Simulation summary

Pb4Cd2Se5Te (space group P-3m1) was studied in HSE, where its unit cell dimension a equals 4.295 Å, its unit-cell edge length c equals 21.01 Å, its density ρ equals 7.796 g/cm³, its avg. NN distance rNN equals 3.011 Å, its shortest bond length from Te to its first coordination sphere equals 3.032 Å and its longest Te bond length in the first coordination shell equals 3.032 Å.
Within GGA-PBEsol, Ba2CaRuO6 (space group I4/m, #87) (remark: not the ground state) is found to have a unit cell dimension a of 5.845 Å, a unit-cell edge length c of 8.310 Å, a density ρ of 5.986 g/cm³ and an avg. NN distance rNN of 2.121 Å.
Within GGA-PBEsol, DyPtBi (space group F-43m, #216) is found to have a unit cell dimension a of 6.664 Å, a density ρ of 12.72 g/cm³, an avg. NN distance rNN of 2.886 Å and an average distance between Bi and its 4 nearest neighbours of 2.886 Å. Experimentally, DyPtBi (F-43m) has a = 6.644 Å (single crystal).
Si5C3 (space group I-42m, #121) was studied in r²SCAN, where its unit cell dimension a equals 4.646 Å, its unit-cell edge length c equals 9.208 Å, its density ρ equals 2.948 g/cm³ and its avg. NN distance rNN equals 1.964 Å.
HfPt2Ga (space group P63/mmc, #194) (+0.75% equibiaxial strain in (11-20)) was studied in r²SCAN, where its unit cell dimension a equals 4.288 Å, its unit-cell edge length c equals 8.671 Å, its density ρ equals 15.47 g/cm³, its avg. NN distance rNN equals 2.640 Å, its shortest bond length from Hf to its first coordination sphere equals 2.831 Å and its longest Hf bond length in the first coordination shell equals 3.306 Å.
rock-salt SrO (space group Fm-3m) (at 12 GPa) was studied in GGA-PBEsol, where its unit cell dimension a equals 4.963 Å, its density ρ equals 5.629 g/cm³, its avg. NN distance rNN equals 2.482 Å, its shortest bond length from Sr to its first coordination sphere equals 2.482 Å, its longest Sr bond length in the first coordination shell equals 2.482 Å and its relative volume variation equals -9.648 %. As measured, SrO (Fm-3m) at ambient pressure has a = 5.16 Å (powder, X-ray diffraction). As measured, SrO (rock salt, Fm-3m) at ambient pressure has a density of 4.99 g/cm³ (300 K, X-ray density).
Within r²SCAN, Al5P3Sb2 (space group R3m) is found to have a unit cell dimension a of 4.064 Å, a unit-cell edge length c of 50.05 Å, a density ρ of 3.280 g/cm³ and an avg. NN distance rNN of 2.443 Å.
Within r²SCAN, Na2AlI3 (space group Immm) is found to have a unit cell dimension a of 4.616 Å, a lattice constant b of 6.534 Å, a unit-cell edge length c of 13.93 Å, a density ρ of 3.586 g/cm³, an avg. NN distance rNN of 3.240 Å and an average distance between Al and its 6 nearest neighbours of 3.311 Å.
Cu2SnCl6 (space group R3) (-3% biaxial strain in the (0001) plane) was studied in r2SCAN+D3(BJ), where its unit cell dimension a equals 6.164 Å, its unit-cell edge length c equals 17.94 Å, its density ρ equals 3.871 g/cm³, its avg. NN distance rNN equals 2.227 Å, its shortest bond length from Cl to its first coordination sphere equals 2.196 Å and its longest Cl bond length in the first coordination shell equals 2.199 Å.
Al2BAs3 (space group Imm2) (-0.5% biaxial strain in the (100) plane) was studied in GGA-PBEsol, where its unit cell dimension a equals 3.761 Å, its lattice constant b equals 11.34 Å, its unit-cell edge length c equals 5.432 Å, its density ρ equals 4.149 g/cm³, its avg. NN distance rNN equals 2.207 Å and its shortest bond length from Al to its first coordination sphere equals 2.418 Å.
Within r²SCAN, GaAl2P2Sb (space group I-4m2, #119) (at 2 GPa) is found to have a unit cell dimension a of 3.991 Å, a unit-cell edge length c of 17.01 Å, a density ρ of 3.768 g/cm³, an avg. NN distance rNN of 2.416 Å, a shortest bond length from Ga to its first coordination sphere of 2.388 Å and a longest Ga bond length in the first coordination shell of 2.388 Å.
Within r²SCAN, BaCaGa4O8 (space group Imm2, #44) is found to have a unit cell dimension a of 8.235 Å, a lattice constant b of 9.186 Å, a unit-cell edge length c of 5.159 Å, a density ρ of 4.972 g/cm³, an avg. NN distance rNN of 1.945 Å and a shortest bond length from Ba to its first coordination sphere of 2.754 Å. As measured, it has a = 8.254, b = 9.208, c = 5.161 Å (293 K, diffraction, on the paper's own axes).